With PBEsol, we obtain for Mn₂ZrTiO₆ [R3] a volume of 11.2 Å³ per atom.

In experiments on Si0.5Ge0.5 (alloy, amorphous), the optical gap is 1.43 eV (film, hydrogenated a-Si,Ge:H, about 50 at.% Ge, magnetron sputtered, Tauc plot). Calculations on wurtzite SiGe [P6₃mc] with HSE06 yield a computed band gap of 1.05 eV.

Calculations on a two-dimensional structure of AlCl₃ (+2% biaxial strain in its plane) with PBE yield an ionization potential of 8.05 eV.

Calculations on Ba₂CaTi₃O₉ [Amm2] with PBE yield a lattice constant a of 3.946 Å, a lattice constant b of 5.699 Å, a lattice constant c of 17.24 Å, a density of 5.159 g/cm³ and a mean distance to the nearest neighbour of 2.045 Å.

With PBEsol, we obtain for half-Heusler HfCoBi [F4̄3m] an elastic constant C44 of 59.60 GPa, a Poisson's ratio (Hill average) of 0.279, a longitudinal speed of sound in a polycrystal of 4.247 km/s, a transverse speed of sound in a polycrystal of 2.351 km/s and an elastic Debye temperature of 292.3 K.

Calculations on InGa₂AlSe₆ [R3] (-1.6% biaxial strain in the (0001) plane) with optB88-vdW (remark: doubtful) yield a density of states within about 0.2 eV of the Fermi level of 0.011 states/eV per atom.

Calculations on InGaTe₂ [Pm] (on the lattice of InGaSe2) with PBE+D3(BJ) yield a mean distance to the nearest neighbour of 2.553 Å and a mean distance from the Te site to its 3 nearest neighbours of 2.680 Å.

With PBE+D3, we obtain for γ-Ge₃N₄ [Fd3̄m] (+2% uniaxial strain along [110]) a computed band gap of 1.59 eV.

Calculations on a two-dimensional structure of SnPtSe₄ (+1% biaxial strain in its plane) with PBEsol yield a mean distance to the nearest neighbour of 2.546 Å, a height between the outermost atoms of 2.967 Å, a shortest distance from Pt to its first shell of neighbours of 2.512 Å and a longest distance from Pt to its first shell of neighbours of 2.517 Å.

With non-SCC DFTB (tight binding), we obtain for beta-tridymite SiO₂ (-3% uniaxial strain along [1-100], other dimensions held) an energy relative to the unstrained cell of 11.31 meV/atom and a uniaxial stress, positive in tension of -7.528 GPa.

With r²SCAN, we obtain for Cu₂TlSe₂ [I4/mmm] a volume of 21.3 Å³ per atom.

Calculations on SrAl₂ZrO₆ [R32] with r²SCAN yield a density of 5.343 g/cm³, a mean distance to the nearest neighbour of 1.958 Å, a lattice constant a of 5.262 Å, a lattice constant c of 12.78 Å and a mean distance from the Zr site to its 3 nearest neighbours of 2.074 Å.

Calculations on ScBi₂FeO₆ [R3] (+6.75% shear strain between [11-20] and [0001]) with r2SCAN+rVV10 (remark: not the ground state) yield a net magnetic moment of 0.50 μB per atom.

With r²SCAN, we obtain for 1T-CrSe₂ (-1.5% biaxial strain in the (0001) plane) a net magnetic moment of 0.77 μB per atom.

With r²SCAN, we obtain for wurtzite InP [P6₃mc] a lowest optical phonon at the zone centre (negative if imaginary) of 54.35 cm⁻¹.

Calculations on KNaBi₂O₆ [R3] with PBE (remark: doubtful) yield a hole mass (harmonic mean over directions) of 6.014 m_e.

With revPBE, we obtain for K₂RuCl₃Br₃ [R3m] (+3% biaxial strain in the (0001) plane, other dimensions held) a net magnetic moment of 0.22 μB per atom.

With PBE+D3(BJ), we obtain for 1T-HfS₂ [P3̄m1] (+1% biaxial strain in the (0001) plane) an energy relative to the unstrained cell of 2.114 meV/atom and a mean in-plane stress, positive in tension of 1.646 GPa.

Calculations on SrCaZr₂O₆ [Fm3̄m] with PBEsol yield a density of 4.830 g/cm³, a mean distance to the nearest neighbour of 2.229 Å, a lattice constant a of 8.235 Å and a mean distance from the Zr site to its 6 nearest neighbours of 2.059 Å.

Calculations on Sn₂SeTe [P4/mmm] (+0.75% biaxial strain in the (100) plane) with LDA yield an energy relative to the unstrained cell of 1.023 meV/atom and a mean in-plane stress, positive in tension of 0.776 GPa.

With PET-OMat-S (machine-learned potential), we obtain for MgCu2TiO4 [P-6m2] a volume of 11.5 Å³ per atom.

Calculations on LiCa2V3O9 [C2] with PBE+U yield a largest spin moment on one atom of 1.000 μB.

When unstrained BiFeO3 (R3c) is measured, the density is 8.4 g/cm³. When unstrained BiFeO3 (rhombohedrally distorted perovskite, R3c) is measured, a = 5.571, c = 13.858 Å (single crystal, hexagonal setting, single-crystal diffraction). Calculations on rhombohedral BiFeO₃ [R3c] (-0.5% uniaxial strain along [11-20]) with PBE (remark: not the ground state) yield a lattice constant a of 5.574 Å, a lattice constant c of 13.89 Å, a density of 8.373 g/cm³, a mean distance to the nearest neighbour of 2.057 Å, a shortest distance from Bi to its first shell of neighbours of 2.355 Å and a longest distance from Bi to its first shell of neighbours of 2.479 Å.

Calculations on SbAs [R3m] with SevenNet-l3i5 (machine-learned potential) yield a lowest optical phonon at the zone centre (negative if imaginary) of 128.4 cm⁻¹.